First-principles data

tetragonal SrSnZr2O6 [P4/mmm]; SevenNet-l3i5 (machine-learned potential); average volume per atom: 15 Å3/atom
rhombohedral NaInO2 [R-3m], +2% strain along [11-20], no Poisson relaxation; PBEsol; energy relative to the unstrained structure: 3.018 meV per atom; applied uniaxial stress (σ > 0 for tension): 4.159 GPa
wurtzite GaN, +1.5% biaxial strain parallel to (0001), zero out-of-plane strain; Tersoff (force field); energy relative to the unstrained structure: 7.744 meV per atom; mean biaxial stress (tension positive): 7.034 GPa
monoclinic Li2H2AsCl [Pm], using the Li2H2PCl cell parameters; PBE; ⟨dNN⟩: 1.951 angstrom; As-site bond distance averaged over the first neighbor shell: 1.578 angstrom
hexagonal Sn2SbCl [P-6m2]; PET-OMAD-S (machine-learned potential); bulk modulus K: 39 GPa
cubic MgLaNi2S6 [Fm-3m]; PBEsol; formation energy: -0.6 eV atom⁻¹
WGeC2 [P3m1]; PBE; density of states within about 0.2 eV of the Fermi energy: 0.237 states/eV per atom; mean carrier speed at the Fermi energy: 5.192 10⁵ m/s
L11 PtCo [R-3m]; LDA (remark: not the ground state); magnetization M: 0.0 μ_B/atom [lab value: PtCo (L1_0, P4/mmm): saturation moment per atom = 0.95 μB (sample only partially ordered, neutron diffraction)]
tetragonal YAlN2 [P-4m2]; LDA; mh* (harmonic average over directions): 1.162 m_0
Hg4SeTe3 [R3m], -1.5% biaxial strain in the (0001) plane; PBEsol; unit-cell edge length a: 4.480 angstrom; length of lattice vector c: 45.03 angstrom; mass density: 8.047 g/cm3; ⟨dNN⟩: 2.745 angstrom; distance from selenium to the closest atom in its first coordination shell: 2.650 angstrom; longest Se bond length in the first coordination shell: 2.707 angstrom
orthorhombic TiRuSi2 [Pmn2_1]; MACE-MPA-0 (machine-learned potential); formation energy: -0.6 eV atom⁻¹
ZnO [F-43m], +2% biaxial strain in the (111) plane, other dimensions held; PBE; calculated min. direct gap: 0.570 eV [lab value: unstrained ZnO (zinc blende, F-43m): band gap = 3.27 eV]
monoclinic ZrRuGe2Si2 [C2], under uniaxial strain of -2% in the [010] direction; PBEsol; unit-cell edge length a: 4.838 angstrom; b lattice parameter: 8.202 angstrom; length of lattice vector c: 5.118 angstrom; mass density: 7.285 g/cm3; ⟨dNN⟩: 2.647 angstrom; distance from zirconium to the closest atom in its first coordination shell: 2.650 angstrom
Ga3AlO6 [Cm], +3% uniaxial strain along [001], other dimensions held; PBEsol; ⟨dNN⟩: 1.853 angstrom; distance from gallium to the closest atom in its first coordination shell: 1.835 angstrom; longest Ga bond length in the first coordination shell: 2.119 angstrom
monoclinic In3GaN4 [Pm], +4.5% shear deformation between [001] and [010]; LDA; energy relative to the unstrained structure: 5.750 meV per atom; tangential stress: 2.869 GPa
cubic SrTiO3 [Pm-3m], under an applied pressure of 1.5 GPa; TASK; calculated min. direct gap: 3.063 eV [lab value: SrTiO3 (cubic perovskite, Pm-3m) at ambient pressure: smallest direct gap = 3.77 eV (single crystal, 300 K, spectroscopic ellipsometry)]
hexagonal VC [P6_3/mmc]; WC; density of states within about 0.2 eV of the Fermi energy: 0.688 states/eV per atom; mean carrier speed at the Fermi energy: 3.680 10⁵ m/s
triclinic LaMnCrIr2As12 [P-1]; PBE; density of states within about 0.4 eV of the Fermi energy: 0.248 states/eV per atom; maximum atom-resolved spin moment: 1.879 Bohr magnetons
TiSnS4 [I-4m2], at 4.5 GPa; HSE06; calculated electronic band gap: 1.1 eV
cubic PdSi [Pm-3m]; LDA; density of states within about 0.2 eV of the Fermi energy: 0.333 states/eV per atom
SnZnGe2N4 [Cm]; vdW-DF (remark: doubtful: the gap is so narrow that the bands may be inverted); mh* (harmonic average over directions): 0.805 m_0
Hf3Zr2N5 [Immm]; r2SCAN; unit-cell edge length a: 3.210 angstrom; b lattice parameter: 4.543 angstrom; length of lattice vector c: 16.07 angstrom; mass density: 11.17 g/cm3; ⟨dNN⟩: 2.256 angstrom; distance from nitrogen to the closest atom in its first coordination shell: 2.236 angstrom
monoclinic Ni8GeSi7 [Pm], +2% biaxial strain parallel to (100), zero out-of-plane strain; PBEsol; ⟨dNN⟩: 2.296 angstrom; distance from germanium to the closest atom in its first coordination shell: 2.349 angstrom; longest Ge bond length in the first coordination shell: 2.776 angstrom
wurtzite AlN; r²SCAN0; calculated min. direct gap: 6.643 eV [lab value: band gap = 6.19 eV (7 K)]
orthorhombic NbMoAs2 [Pmm2], +3% biaxial strain parallel to (010), zero out-of-plane strain; PET-OMAD-S (machine-learned potential); energy relative to the unstrained structure: 27.98 meV per atom; mean biaxial stress (tension positive): 8.541 GPa
trigonal Ga2Al2N3As [P3m1]; PBEsol+D3; calculated electronic band gap: 0.0 eV
FeO [Fm-3m]; LAK; magnetization M: 2.0 μ_B/atom
A15 Cr3Si, ε_biax = -2% in the (110) plane; PBEsol; average volume per atom: 11 Å3/atom [lab value: unstrained Cr3Si (Pm-3n): volume = 11.81 Å³/atom (diffraction)]
NiWO4 [P2/c], +1.5% biaxial strain in the (001) plane, other dimensions held; mBJ; maximum atom-resolved spin moment: 1.812 Bohr magnetons [lab value: unstrained NiWO4 (P2/c): ordered moment = 2.25 μB (single crystal, for Ni, single-crystal neutron diffraction)]
tetragonal Hf3TiS8 [I-42m], under an applied pressure of 9 GPa; PBEsol; average volume per atom: 18 Å3/atom
CsCl-type TaMo, ε_biax = +1.5% in the (111) plane; vdW-DF-cx; frequency of the lowest Γ-point optical mode (negative values denote imaginary frequencies): 222.2 cm-1
rhombohedral Sb; PBE; frequency of the lowest Γ-point optical mode (negative values denote imaginary frequencies): 104.4 cm-1